Formula & Space group & System & Theory & Remark & Largest spin moment on one atom [μB] & lab value \\
\hline
molybdenite (MoS$_2$) & P6$_3$/mmc & bismuth-for-molybdenum substitution (BiMo), (0001)-oriented, in-plane biaxial strain of +1%, 1 of 8 sites doped & DFT (r2SCAN) & - & 0.233 & - \\
hafnium selenide HfSe$_2$ & - & neutral vacancy on the selenium sublattice (VSe) in a sheet, 36-atom host supercell & DFT-LDA & - & 0.006 & - \\
ordered Ti$_{0.5}$Hf$_{0.5}$Ta$_{0.5}$Nb$_{0.5}$O$_4$ & P$\bar{1}$ & - & AM05 & - & 0.298 & - \\
zirconium tin sulfide ZrSn$_4$S$_{10}$ & P$\bar{3}$m1 & neutral native tin interstitial (Sn$_\text{i}$), 45-atom host supercell & DFT-LDA & - & 0.000 & - \\
barium titanium platinum oxide Ba$_4$Ti$_2$PtO$_{10}$ & Cmce & vanadium-for-titanium substitution, 1 in every 4 substituted & DFT (PBE) & doubtful & 0.624 & - \\
CrCS & Pmn21 & (100) surface, 5.8 Å film & HSEsol & doubtful: the cells may differ in a second way, such as a distortion that only some of them made, so their differences needn't come from the stated change & 2.155 & - \\
strontium lanthanum gallium oxide SrLaGaO$_4$ & Imm2 & neutral gallium on the strontium site (GaSr), 35-atom simulation cell, -1.5% equibiaxial strain parallel to (100) & DFT (PBEsol) & doubtful & 0.368 & - \\
ordered CaTe$_{0.75}$Se$_{0.25}$ & Pm$\bar{3}$m & bismuth-for-calcium substitution (BiCa) (next to 2 Se and 4 Te), dopant: Bi, 6.25% & RPBE & - & 0.641 & - \\
magnesium iron oxide MgFe$_2$O$_4$ & I4$_1$/amd & - & LAK & - & 4.145 & MgFe2O4 (spinel, Fd-3m): ordered moment 2.48 μB (for Fe, Fe3+ on octahedral B site, 14 mol% Mg on A sites, neutron diffraction) \\
intermetallic Mn$_2$CoAl & F$\bar{4}$3m & - & DFT (r2SCAN) & - & 3.620 & - \\
intermetallic WMo$_2$ & - & slab cut parallel to the (001) plane, approx. thickness: 13 Å, orientation: {110} (parent cubic basis), substitution: Co for outermost Mo & DFT (PBEsol) & doubtful & 1.058 & - \\
intermetallic Fe$_3$CoPtNi & P3m1 & - & DFT-LDA & - & 2.512 & - \\
titanium chromium chloride TiCrCl$_6$ & C2 & nanosheet, 1L & DFT-LDA & - & 2.855 & - \\
iron cobalt silicide FeCo$_3$Si$_4$ & R3 & - & revPBE & - & 0.397 & - \\
iron aluminum fluoride FeAlF$_5$ & Immm & - & PBE+D2 & - & 3.337 & - \\
AgCrTe2 & R3m & (11-20) surface, 8.2 Å film & DFT (PBE) & - & 3.109 & - \\
GeCrTe$_3$ & R$\bar{3}$ & nanosheet, 1L & DFT-LDA & - & 3.469 & - \\
jacobsite (Fe$_2$MnO$_4$) & - & - & DFT (PBE) & not the ground state & 3.711 & ordered moment 4.6 μB (spinel, for Mn, 4.2 K, tetrahedral A site, neutron diffraction) \\
titanium niobium vanadium oxide Ti$_2$NbVO$_8$ & P1 & - & DFT-LDA & doubtful: the moment doesn't fit the electron count, so bands are partly filled on this k-mesh & 1.018 & - \\
MnI2 & P-3m1 & sheet, 1 layer & rev-vdW-DF2 & not the ground state & 4.341 & - \\
K$_2$Sb$_2$ZrS$_6$ & P$\bar{3}$ & neutral vacancy on the antimony sublattice (VSb), 33-atom host supercell & DFT (r2SCAN) & - & 0.040 & - \\
double perovskite WNiSr$_2$O$_6$ & I4/m & - & DFT (PBEsol) & - & 1.573 & ordered moment 1.9 μB (tetragonal B-site ordered double perovskite, for Ni, 1.5 K, neutron powder diffraction) \\
indium nitride InN & - & germanium-for-nitrogen substitution (GeN), 1 in every 18 substituted & PBE+D3 & - & 0.393 & - \\
B$_6$N$_5$P & R3 & neutral boron on the phosphorus site (BP), 48-atom host supercell & DFT (r2SCAN) & doubtful & 0.512 & - \\
HfWO5 & Pmma & Nb substituting for W, 1 in 4 & DFT (PBE) & - & 0.102 & - \\
intermetallic InCo (110) surface & Pm$\bar{3}$m & t$_{film}$ = 13.0 Å & DFT (PBEsol) & - & 0.121 & - \\
Mn$_2$SbPSe$_6$ & - & nanosheet & DFT (PBE) & - & 3.767 & - \\
cubic EuCl$_2$ & - & - & DFT (PBEsol) & - & 6.688 & - \\
CrGaS2Br2 & Pmm2 & - & DFT-LDA & - & 3.099 & - \\
ilmenite FeTiO$_3$ & R$\bar{3}$ & - & PBE+U & - & 3.596 & ordered moment 4 μB (for Fe, approximate, neutron diffraction) \\
EuPb3Te4 & Pm-3m & - & WC & - & 6.786 & - \\
Ge$_6$Si & C2/m & neutral vacancy on the germanium sublattice (VGe) (site 5 of 6), 42-atom host supercell & DFT (PBEsol) & - & 0.008 & - \\